Calculated properties

Calculations on phenacite-type lithium tungstate with LAK yield a computed band gap of 5.69 eV. As measured, it has an optical gap of 4.1 eV (direct-transition Tauc fit, Kubelka-Munk Tauc plot).
Calculations on lithium metagermanate (Li2GeO3) in Cmc21, #36 with AM05 (remark: without LO-TO splitting) yield a highest zone-center phonon frequency of 791 cm-1.
With optB86b-vdW, we obtain for L12 ZrRh3 in Pm-3m a volume of 15.2 Å³/atom. As measured, it has a volume of 14.68 Å³/atom (diffraction).
With PBE0, we obtain for L12 Pd3Pb a formation energy of -0.48 eV/atom. Measurements on Pd3Pb (Pm-3m) find a formation enthalpy of -118.4 kJ/mol (high-temperature direct synthesis calorimetry).
Calculations on paraelectric antimony sulfoiodide in Pnma, #62 with DFT (PBE) yield a lattice constant a of 9.061 Å, a lattice constant b of 4.118 Å and a lattice constant c of 10.931 Å. In experiments on it, a = 8.533, b = 4.104, c = 10.142 Å (powder, 300 K, synchrotron XRD, on the paper's own axes).
Calculations on defect chalcopyrite HgIn2Te4 in I-4, #82 (at the r2SCAN+rVV10 geometry) with PBE0 yield a computed least direct gap of 1.88 eV. In experiments on HgIn2Te4 (I-4), the band gap is 0.86 eV.
With optB88-vdW, we obtain for Al1 Ge1 Na1 in P4/nmm, #129 a lattice constant a of 4.181 Å and a lattice constant c of 7.356 Å. In the lab, it shows a = 4.163, c = 7.415 Å (anti-PbFCl type, tetragonal, XRD).
Calculations on Heusler Pd2ZrAl in Fm-3m, #225 with revPBE yield a lattice constant a of 6.494 Å. In experiments on it, a = 6.394 Å (polycrystal, powder X-ray diffraction).
Calculations on D03 triiron silicide with AM05 yield an elastic constant C33 of 312 GPa, an elastic constant C44 of 166 GPa and an elastic constant C66 of 166 GPa. When it is measured, the C44 is 135 GPa (single crystal, 293 K, ultrasonic).
Calculations on CdI2-type cobalt(II) bromide with revPBE+D3 (remark: D3 may have made this false) yield a volume of 23.3 Å³/atom.
Calculations on β-beryllium iodide with vdW-DF-cx yield a computed least direct gap of 3.88 eV.
Calculations on H4 Mg10 O18 Si3 in Pnn2, #34 with vdW-DF3-opt2 yield an isotropic shear modulus of 93.3 GPa, an isotropic Young's modulus of 230 GPa, an isotropic Poisson's ratio of 0.233, an elastic constant C11 of 267 GPa, an elastic constant C12 of 66.5 GPa and an elastic constant C13 of 91.3 GPa. In experiments on H4 Mg10 O18 Si3 (superhydrous B, Pnnm), the shear modulus is 96.99 GPa (Hill average of single-crystal elastic constants) and the Poisson's ratio is 0.24 (Hill average of single-crystal elastic constants).